When WP (Pnma) is measured, the Debye temperature is 472 K (single crystal, calorimetric, low-temperature specific heat). WP (tungsten phosphide) (space group P-6m2) was studied in LDA, where its Θ<sub>D</sub> (elastic) equals 480.6 K. Ca2AlTaO6 (space group P4/mmm) was studied in SevenNet-l3i5+D3(BJ) (machine-learned potential), where its elastic modulus C<sub>44</sub> equals 85.49 GPa, its polycrystalline Poisson's ratio ν (Hill average) equals 0.263, its longitudinal wave speed c<sub>L</sub> in a polycrystal equals 7.615 km s⁻¹, its polycrystalline shear wave velocity equals 4.316 km s⁻¹ and its Θ<sub>D</sub> (elastic) equals 630.2 K. ordered In<sub>1.5</sub>Al<sub>0.5</sub>O<sub>3</sub> (space group R3) (+4.5% shear strain between [11-20] and [0001]) was studied in PBEsol+D3(BJ), where its theoretical energy gap equals 1.46 eV. Within PET-OMAD-S+D3(BJ) (machine-learned potential), calomel (HgCl) is found to have a lowest optical phonon frequency at Γ (imaginary shown as negative) of 37.11 cm-1. ordered GaP<sub>0.5</sub>As<sub>0.5</sub> (space group P3m1) was studied in PBEsol+D3(BJ), where its cell volume per atom equals 21.1 Å³ per atom. Within PET-OMAD-S (machine-learned potential), Li1 Na1 Nb1 S6 Sb1 (space group R3) (+4.5% uniaxial strain along [0001], other dimensions held) is found to have an elastic strain energy of 3.754 meV/atom and a uniaxial stress σ (positive in tension) of 1.040 GPa. MnMoGe<sub>2</sub> (manganese molybdenum germanide) (space group P2<sub>1</sub>) was studied in LDA, where its DOS within ~0.2 eV of E<sub>F</sub> equals 0.707 states/eV per atom, its spin polarisation in the vicinity of the Fermi level equals 2.96 % and its maximum local spin moment equals 2.246 Bohr magnetons. Experimentally, unstrained CaTiO3 (orthorhombic, Pnma) has a band gap of 3.6 eV. Within PBEsol0, CaTiO<sub>3</sub> (calcium titanium oxide) (space group Pm-3m) (on the lattice of SrTiO3) is found to have a theoretical energy gap of 3.86 eV. Within PBE+D3(BJ), ordered BiSbS<sub>1.5</sub>Te<sub>1.5</sub> (space group Cm) (-2% biaxial strain in the (010) plane) is found to have a theoretical energy gap of 0.31 eV. Within PBEsol, As2 Cl12 Cs4 Mg1 (space group R-3m) (+0.5% biaxial strain in the (10-10) plane) is found to have an elastic strain energy of 0.065 meV/atom and a mean in-plane normal stress in the tension-positive convention of 0.162 GPa. Within PBE, NdYFe<sub>2</sub>Al<sub>2</sub> intermetallic (space group Amm2) is found to have a formation energy of -0.23 eV/atom. Within GW (G0W0 from PBE), KInClBr (space group P4mm) is found to have a theoretical energy gap of 3.99 eV. Within LDA, V3S2 (space group R32) is found to have a DOS within ~0.2 eV of E<sub>F</sub> of 1.123 states/eV per atom. Within PBE, Mn2 Pd1 S1 Se2 (space group P3m1) is found to have a DOS within ~0.2 eV of E<sub>F</sub> of 0.324 states/eV per atom, a spin polarisation in the vicinity of the Fermi level of 66.56 % and a maximum local spin moment of 3.864 Bohr magnetons. IrCo2Ag (space group P4/mmm) was studied in PBEsol, where its net spin moment equals 1.13 μB per atom. Within PBEsol, Heusler MnCo<sub>2</sub>Ga is found to have a cell volume per atom of 11.3 Å³ per atom. F1 Na2 Te2 Y1 (space group Cmmm) was studied in WC, where its lowest optical phonon frequency at Γ (imaginary shown as negative) equals 28.25 cm-1. Measurements on InAs (F-43m) find a Young's modulus of 74 GPa, a Poisson's ratio of 0.28 (polycrystal), a longitudinal speed of sound of 4.2 km/s and a transverse speed of sound of 2.35 km/s. Measurements on InAs (sphalerite, F-43m) find a microindentation hardness of 330 kgf/mm², or 3.24 GPa. Measurements on InAs (zincblende, F-43m) find a shear modulus of 31.4 GPa (isotropic polycrystal average). Within SCAN, wurtzite InAs (remark: doubtful) is found to have a shear modulus (VRH average) of 21.45 GPa, a VRH Young's modulus of 57.45 GPa, a polycrystalline Poisson's ratio ν (Hill average) of 0.339, an empirically predicted hardness H<sub>V</sub> of 3.239 GPa, a longitudinal wave speed c<sub>L</sub> in a polycrystal of 3.973 km s⁻¹ and a polycrystalline shear wave velocity of 1.960 km s⁻¹. Within PBEsol, Ca<sub>3</sub>VO<sub>4</sub> (calcium vanadium oxide) (space group Pm-3m) is found to have a bulk modulus K of 130 GPa. Within PBEsol, ordered Hf<sub>1.5</sub>Zr<sub>1.5</sub>O (space group C2) (+1% biaxial strain in the (001) plane) is found to have a longest O–X distance (X = first-shell neighbor) of 2.270 angstrom and an out-of-plane strain normal to (001) of -0.734 %. In the lab, CaF2 (Fm-3m) shows a volume of 13.59 Å³/atom (298 K, diffraction). Within PBE, CaF<sub>2</sub> (calcium fluoride) (space group Fm-3m) is found to have a cell volume per atom of 13.9 Å³ per atom. YCoF6 (space group P42/mcm) was studied in r²SCAN, where its net spin moment equals 0.50 μB per atom. Ba3WS6 (space group Fm-3m) was studied in HSE06@PBE, where its theoretical direct band gap equals 1.053 eV. InGa2AlO6 (space group Cm) was studied in PBE, where its electron effective mass equals 0.25 m0. When Bi2Se3 (R-3m) at ambient pressure is measured, the volume is 28.38 Å³/atom (diffraction). Within PBE+D3, rhombohedral Bi<sub>2</sub>Se<sub>3</sub> (space group R-3m) (at 3 GPa) is found to have a cell volume per atom of 27.5 Å³ per atom. ordered AlSe<sub>0.5</sub>S<sub>0.5</sub> (space group P-6m2) (-2.25% biaxial strain in the (0001) plane) was studied in vdW-DF, where its elastic strain energy equals 9.533 meV/atom and its mean in-plane normal stress in the tension-positive convention equals -2.747 GPa. W2Sn2S3Se5 (space group P3m1) (at 4 GPa) was studied in PBE+D3(BJ), where its unit-cell parameter a equals 3.378 angstrom, its c-axis lattice parameter equals 23.91 angstrom, its crystal density equals 7.704 g/cm3, its mean NN distance equals 2.571 angstrom, its minimum first-shell distance around W equals 2.455 angstrom and its longest W–X distance (X = first-shell neighbor) equals 2.549 angstrom. Within PET-OMAD-S+D3(BJ) (machine-learned potential), cristobalite-type BAsO<sub>4</sub> (space group I-4) (+3% uniaxial strain along [110], other dimensions held) is found to have an elastic strain energy of 3.120 meV/atom and a uniaxial stress σ (positive in tension) of 2.732 GPa. Within PBEsol0, YScAl<sub>2</sub>N<sub>4</sub> (yttrium scandium aluminum nitride) (space group C2) is found to have a theoretical energy gap of 2.72 eV. Within PBE, wurtzite ZnSe (+1% biaxial strain in the (0001) plane) is found to have an elastic strain energy of 1.080 meV/atom and a mean in-plane normal stress in the tension-positive convention of 1.139 GPa. When Cs2O (R-3m) is measured, a = 4.256, c = 18.99 Å (anti-CdCl2 type, single crystal, single-crystal X-ray diffraction) and the density is 4.65 g/cm³ (hexagonal, 298 K). anti-CdCl2-type Cs<sub>2</sub>O was studied in r²SCAN, where its unit-cell parameter a equals 4.204 angstrom, its c-axis lattice parameter equals 20.21 angstrom, its crystal density equals 4.539 g/cm3, its mean NN distance equals 2.860 angstrom, its minimum first-shell distance around O equals 2.860 angstrom and its longest O–X distance (X = first-shell neighbor) equals 2.860 angstrom. Li<sub>2</sub>AuP (lithium gold phosphide) (space group P6<sub>3</sub>/mmc) was studied in r²SCAN, where its lowest optical phonon frequency at Γ (imaginary shown as negative) equals 34.85 cm-1.